| Compound | Symmetry | Case | Method | Remark | Result | experiment |
|---|---|---|---|---|---|---|
| anatase TiO2:Lu,F (1 Lu replacing Ti, 1 F replacing O, 8-formula-unit cell) | - | lowest arrangement found, stress-free, space group Cmm2, the ideal anatase cell's axes a ≤ b | LDA | not checked against measurements | a-axis lattice constant 3.748 Å; b 3.790 Å; c 9.804 Å; formula unit volume Vfu 34.81 Å^3 | - |
| Mo | Im-3m | - | r²SCAN | - | cell parameter a 3.151 Å | a = 3.15 Å (bcc, 298 K) |
| Y-substituted GaN in the layered hexagonal phase, kept flat, with Y at 8.33% cation-site occupancy | - | clamped to the wurtzite phase's (0001) plane at 0% biaxial strain, one quasi-random Ga44Y4N48 cell | LDA | not checked against measurements | a-axis lattice constant 3.206 Å; lattice parameter c 5.056 Å | - |
| LuAlB4 | Pbam | axes c < a < b | r²SCAN | - | cell parameter a 5.884 Å; b 11.402 Å; c 3.493 Å | a = 5.905, b = 11.444, c = 3.51 Å (single crystal, 298 K, single-crystal X-ray diffraction, on the paper's own axes) |
| oxygen-deficient Be-doped rutile TiO2 (1 Ti-site Be and 1 O vacancy in 8 f.u.) | - | lowest arrangement found, stress-free, space group P1, the ideal rutile cell's axes a ≤ b | GGA-PBEsol | not checked against measurements | a-axis lattice constant 4.617 Å; b 4.644 Å; c 2.923 Å; formula unit volume Vfu 31.32 Å^3; greatest deviation of any interaxial angle from 90° 1.9 degrees | - |
| zinc blende GaN with Zn on 4.17% of the cation sites and Zr on 4.17% of the cation sites | - | stress-free, one quasi-random Ga44Zn2Zr2N48 cell | LDA | not checked against measurements | a-axis lattice constant 4.480 Å | - |
| HgPPt5 | P4/mmm | - | r²SCAN | - | cell parameter a 3.936 Å; c 7.191 Å | - |
| PtAg3 | Pm-3m | - | r²SCAN | - | cell parameter a 4.052 Å | - |
| rs-MgO (16-f.u. supercell, 4 Mg replaced with Be) | - | one quasi-random cell, stress-free, space group P1, pseudocubic axes a ≤ b ≤ c | GGA-PBEsol | not checked against measurements | a-axis lattice constant 4.163 Å; b 4.168 Å; c 4.197 Å; formula unit volume Vfu 18.19 Å^3; greatest deviation of any interaxial angle from 90° 1.4 degrees | - |
| Ca/Hf co-doped rocksalt GaN with 8.33% Ca and 8.33% Hf on the cation sites | - | stress-free, one quasi-random Ga40Ca4Hf4N48 cell | LDA | not checked against measurements | a-axis lattice constant 4.281 Å | - |
| La-substituted AlN in the layered hexagonal phase, kept flat, with La at 8.33% cation-site occupancy | - | clamped to the wurtzite phase's (0001) plane at -2% biaxial strain, one quasi-random Al44La4N48 cell | r²SCAN | not checked against measurements | a-axis lattice constant 3.120 Å; lattice parameter c 5.594 Å | - |
| AlB2-type BaGa2 | P6/mmm | - | GGA-PBEsol | - | cell parameter a 4.375 Å; c 5.028 Å | a = 4.432, c = 5.064 Å (AlB2 type) |
| rs-MgO (16-f.u. supercell, 5 Mg replaced with Be) | - | one quasi-random cell, stress-free, space group P1, pseudocubic axes a ≤ b ≤ c | r²SCAN+rVV10 | not checked against measurements | a-axis lattice constant 4.007 Å; b 4.174 Å; c 4.283 Å; formula unit volume Vfu 17.89 Å^3; greatest deviation of any interaxial angle from 90° 1.8 degrees | - |
| layered hexagonal (held flat) Al0.67Sc0.33N with P on 8.33% of the anion sites | - | stress-free, one quasi-random Al32Sc16P4N44 cell | r²SCAN+rVV10 | not checked against measurements | a-axis lattice constant 3.475 Å; lattice parameter c 4.427 Å | - |
| rock salt AlN with Zn on 8.33% of the cation sites and Hf on 8.33% of the cation sites | - | stress-free, one quasi-random Al40Zn4Hf4N48 cell | r²SCAN+rVV10 | not checked against measurements | a-axis lattice constant 4.120 Å | - |
| Ti-site-substituted BaTiO3 in the perovskite structure (3 Hf per 8 f.u.) | - | one quasi-random cell, stress-free, space group Cm, pseudocubic axes a ≤ b ≤ c | GGA-PBEsol | not checked against measurements | a-axis lattice constant 4.027 Å; b 4.080 Å; c 4.080 Å; formula unit volume Vfu 67.04 Å^3; mean angle subtended at a shared anion by adjacent octahedral cations 174.0 degrees; greatest deviation of any interaxial angle from 90° 0.2 degrees | - |